Simulation summary

1. VW (P4/mmm, No. 123), 3:3 superlattice: GGA-PBE density of states within about 0.4 eV of the Fermi energy 0.855 states/eV per atom, intraband plasma frequency ωp (isotropic average) 6.434 eV, in-plane Drude plasma frequency 6.671 eV, c-axis Drude plasma frequency 5.931 eV, directionally averaged resistivity–mean free path product 6.955 10⁻¹⁶ Ω m², ρλ figure of merit for basal-plane transport 6.320 10⁻¹⁶ Ω m²
2. ZrC (P6_3/mmc, No. 194): GGA-PBEsol density of states within about 0.4 eV of the Fermi energy 0.167 states/eV per atom
3. LiAlPBr (P6_3mc, No. 186): GGA-PBE density of states within about 0.4 eV of the Fermi energy 0.348 states/eV per atom
4. face-centered cubic Co: GGA-PBE density of states within about 0.4 eV of the Fermi energy 1.127 states/eV per atom, spin polarization ratio near the Fermi energy -68.82 %, max. atomic spin moment ms 1.744 Bohr magnetons [lab value: Co (cubic close-packed (fcc), nanocrystalline, Fm-3m): ordered moment 1.8 μB (film, 21.6 nm, for Co, 300 K, SQUID magnetometry)]
5. Ni6FePt (R-3m, No. 166), 2:2 superlattice: GGA-PBE density of states within about 0.4 eV of the Fermi energy 1.208 states/eV per atom, spin polarization ratio near the Fermi energy -54.99 %, max. atomic spin moment ms 2.919 Bohr magnetons
6. MnFeNi2Ge2 (P-6m2, No. 187), 2:2 superlattice: GGA-PBE density of states within about 0.4 eV of the Fermi energy 0.804 states/eV per atom, spin polarization ratio near the Fermi energy -35.51 %, max. atomic spin moment ms 2.858 Bohr magnetons
7. Zr4H7O (P-43m): GGA-PBE (remark: doubtful) density of states within about 0.4 eV of the Fermi energy 0.297 states/eV per atom
8. LaThAg4 (P6/mmm), 1 + 1 superlattice: GGA-PBEsol density of states within about 0.4 eV of the Fermi energy 0.772 states/eV per atom, shear modulus (VRH average) 27.87 GPa, VRH-averaged elastic modulus E 74.30 GPa, single-crystal elastic constant C11 140.6 GPa, single-crystal elastic constant C12 80.73 GPa, single-crystal elastic constant C13 52.00 GPa
9. Ti2TaNbRu4 (P4/mmm, No. 123), 2:2 superlattice: GGA-PBE density of states within about 0.4 eV of the Fermi energy 0.712 states/eV per atom
10. Ni3Sn2Sb2 (Cm): LDA density of states within about 0.4 eV of the Fermi energy 0.429 states/eV per atom
11. TiZrN2 (C2/m, No. 12): optB86b-vdW density of states within about 0.4 eV of the Fermi energy 0.416 states/eV per atom
12. FeNiB2 (P2_1/m, No. 11), 2:2 superlattice: GGA-PBEsol (remark: doubtful: the average over energy may be far from the value at the Fermi level itself, and can even change the other way) density of states within about 0.4 eV of the Fermi energy 0.477 states/eV per atom
13. Zr2TaTiSi4 (Pm), 1 + 1 superlattice: r²SCAN density of states within about 0.4 eV of the Fermi energy 0.381 states/eV per atom
14. IrCoSi2 (Pmc2_1, No. 26): r²SCAN density of states within about 0.4 eV of the Fermi energy 0.357 states/eV per atom
15. Ti2Mo2CN3 (P3m1, No. 156): GGA-PBEsol (remark: doubtful) density of states within about 0.4 eV of the Fermi energy 0.586 states/eV per atom, spin polarization ratio near the Fermi energy -5.42 %, max. atomic spin moment ms 0.361 Bohr magnetons
16. Co3Si2 (P-6m2, No. 187): r²SCAN+rVV10 density of states within about 0.4 eV of the Fermi energy 0.648 states/eV per atom, spin polarization ratio near the Fermi energy -31.42 %, max. atomic spin moment ms 1.060 Bohr magnetons